DFT results

Compound & Symmetry & Case & Theory & Remark & Volume [Å³ per atom] & expt. \\
\hline
half-Heusler ZrPtSn & - & under uniaxial strain of -1.5% in the [001] direction & PET-OMAD-S (machine-learned potential) & - & 21.1 & - \\
Ag2CuAl & P4/mmm & - & PBEsol & - & 14.8 & - \\
Li2HfN2 & P-3m1 & - & PBEsol & - & 9.8 & - \\
CH4 & I-43m & external pressure of 1.5 GPa & rVV10 & doubtful: two programs disagree under rVV10 & 7.4 & - \\
La3AlC & Pm-3m & - & SCAN & - & 28.2 & - \\
La2BiO3 & C2/m & - & MACE-MPA-0 (machine-learned potential) & doubtful & 24.6 & - \\
Ti3Ir2NiZnAl2 & Amm2 & - & vdW-DF-cx & - & 14.5 & - \\
ZnAg2TiS4 & I-4 & - & PBEsol & - & 21.0 & - \\
Cs2ZrBr5I & I4mm & - & SevenNet-l3i5 (machine-learned potential) & - & 40.9 & - \\
ordered CaSe0.8Te0.2 & I4/m & biaxially strained by -3% in the (001) plane & r2SCAN & - & 26.1 & - \\
In6N3S2O & C2/m & - & HSE12s+SOC & - & 15.8 & - \\
ScNiSn & F-43m & - & MS2 & - & 19.0 & ScNiSn (Pnma): volume 18.03 Å³/atom (diffraction) \\
KMg2GaO4 & I-42m & - & optPBE-vdW & - & 13.6 & - \\
Ga2AlSbAs2 & C222 & - & HISS & - & 19.9 & - \\
Ba2SeH2 & I4/mmm & biaxially strained by +0.5% in the (100) plane & HISS & - & 24.3 & - \\
AgIn2 & Fm-3m & - & BEEF-vdW & - & 26.7 & AgIn2 (I4/mcm): volume 22.17 Å³/atom (diffraction) \\
Ag2CdSnTe4 & I-42m & - & HSE12 & - & 33.9 & - \\
LiS8 & P-1 & at 1.5 GPa & LDA & - & 18.3 & - \\
zincblende CdS & - & biaxially strained by +0.5% in the (110) plane & r2SCAN & - & 25.6 & unstrained CdS (F-43m): volume 24.81 Å³/atom (diffraction) \\
LaSc2In3N6 & P3m1 & - & r2SCAN & - & 13.1 & - \\
Nb3Rh & Fm-3m & - & HSEsol & - & 16.1 & Nb3Rh (Pm-3n): volume 16.73 Å³/atom (diffraction) \\
SiC & Amm2 & - & LDA & - & 10.5 & SiC (R3m): volume 10.33 Å³/atom (diffraction) \\
Ta2TiMo9 & Immm & - & OFR2 & - & 15.7 & - \\
ScAgAl & Amm2 & - & PBEsol & doubtful: it relaxed to a cell whose proportions differ from the given one's by over 8% & 18.3 & - \\
Cs2SiP2 & Ibam & - & r2SCAN & - & 33.4 & volume 32.66 Å³/atom (diffraction) \\
CuSeO3 & P-1 & at 8 GPa & r²SCAN+D3(BJ) & not the ground state & 11.0 & CuSeO3 (P21/c) at ambient pressure: volume 13.36 Å³/atom (diffraction) \\
CrAs2 & C2/m & under uniaxial strain of +1.5% in the [001] direction & OFR2 & - & 15.1 & - \\
Ca2ZnNi2 & Immm & - & r2SCAN & - & 18.9 & - \\
PtTe2 & Fd-3m & - & r2SCAN & - & 29.6 & PtTe2 (P-3m1): volume 24.43 Å³/atom (diffraction) \\
Mg4CdZnS6 & P2/m & - & PBEsol & - & 17.6 & - \\
MgZn2O3 & I4/mmm & -1.6% biaxial strain in the (001) plane & MS-B86bl & - & 9.8 & - \\
CaRh2TlGe & I4mm & at 5 GPa & OFR2 & - & 18.9 & - \\